First-principles data

Compound & Symmetry & Method & Remark & E$_{f}$ [eV per atom] & measured \\
\hline
ordered BaGa$_{1.5}$Al$_{0.5}$ & Cm & GGA-PBEsol & - & -0.45 & - \\
Hf$_{2}$TiS$_{4}$Se$_{2}$ & Cm & N12 & doubtful: it includes the strain energy of another functional's geometry & -1.30 & - \\
Ti$_{2}$MoAu & Ama2 & r²SCAN & - & -0.29 & - \\
HfZrTi$_{2}$P$_{2}$ & I4mm & HSE06 & - & -1.28 & - \\
HfCuAl2 & P4/mmm & GGA-PBEsol & - & -0.37 & - \\
RbLiHgSe$_{2}$ & I$\bar{4}$m2 & HSE06 & - & -0.99 & - \\
B$_{2}$Al$_{4}$P$_{5}$As & P3m1 & HSE06 & - & -0.34 & - \\
Ta$_{2}$NbW$_{5}$ & Pmm2 & LDA & doubtful: it includes the strain energy of another functional's geometry & 0.11 & - \\
LiAg$_{4}$Br$_{5}$ & I4/m & r²SCAN & - & -0.80 & - \\
BaCdBiBr & R$\bar{3}$m & GGA-PBEsol & - & -1.13 & - \\
Sc3In2GaN6 & P3m1 & OFR2 & - & -1.06 & - \\
Na$_{6}$Al$_{2}$AsP$_{3}$ & Cm & GGA-PBEsol & - & -0.50 & - \\
MgAuZn$_{2}$ & P4/mmm & r²SCAN & - & -0.25 & - \\
Rb$_{2}$N$_{3}$I & P4/mbm & r2SCAN+D3(BJ) & - & -0.80 & - \\
Zr$_{2}$PtPdGa$_{2}$ & P$\bar{6}$m2 & PET-OMAD-S (machine-learned potential) & - & -0.86 & - \\
Heusler TiCo$_{2}$Sn & - & RPA@PBEsol & doubtful: it includes the strain energy of another functional's geometry & -0.39 & formation enthalpy -154 kJ/mol (powder, 298 K, high-temperature direct synthesis calorimetry) \\
AuInS$_{2}$ & R$\bar{3}$m & MACE-MPA-0 (machine-learned potential) & - & -0.38 & - \\
ordered Mg$_{0.4}$Zn$_{0.6}$Te & I4/mmm & r2SCAN+D3(BJ)-ATM & - & -0.51 & - \\
Mg$_{2}$PdAuAl & C2/c & WC & doubtful: it includes the strain energy of another functional's geometry & -0.57 & - \\
Mn$_{3}$CoNi$_{2}$ & Pmmm & PET-OMat-S (machine-learned potential) & not the ground state & 0.01 & - \\
ZrSn2Se6 & C2/m & HSE06+D3(BJ) & doubtful: it includes the strain energy of another functional's geometry & -0.76 & - \\
ZnGeAsSb & Cc & r2SCAN+SOC & doubtful: it includes the strain energy of another functional's geometry & -0.13 & - \\
TiRhAs & F-43m & MACE-MPA-0 (machine-learned potential) & - & -0.79 & - \\
FeIr$_{2}$Mg$_{3}$ & P4/mmm & MS2 & not the ground state; doubtful: it includes the strain energy of another functional's geometry & -0.04 & - \\
Ba$_{2}$InO$_{3}$Br & P4/nmm & GAM & doubtful: it includes the strain energy of another functional's geometry & -1.99 & - \\
Cd$_{6}$SeS$_{3}$Te$_{2}$ & C2 & BEEF-vdW & - & -0.57 & - \\
MoNb$_{2}$Al$_{9}$ & Fmmm & PET-MAD-S 1.6 (machine-learned potential) & - & -0.44 & - \\
WVN2 & P-6 & vdW-DF2 & - & -0.62 & - \\
Ti2Al & P-62m & PET-MAD-S 1.6 (machine-learned potential) & - & -0.24 & - \\
BaGa$_{2}$Sb & P4mm & AM05 & - & -0.44 & - \\
MgHfIrAl & F-43m & GGA-PBEsol & - & -0.61 & - \\
CsSnP & R3m & PBEsol+D3 & - & -0.39 & - \\